{"compound": "magnesium oxide (MgO)", "observed": "band gap = 7.8 eV (direct)", "method": "HSE06@PBE", "calculated band gap [eV]": 6.63}
{"compound": "FeLiC2O6", "space_group": "R32", "system": "-0.75% [0001] uniaxial strain", "method": "PBE+U", "calculated band gap [eV]": 1.63}
{"compound": "ScNbO4", "space_group": "P-4m2", "observed": "ScNbO4 (monoclinic wolframite-type, P2/c): band gap = 4.8 eV (powder, UV-vis diffuse reflectance)", "method": "HSE06", "calculated band gap [eV]": 3.33}
{"compound": "indium(I) chloride (InCl)", "system": "nanosheet, lattice parameters set to InBr values", "method": "PBEsol", "calculated band gap [eV]": 2.81}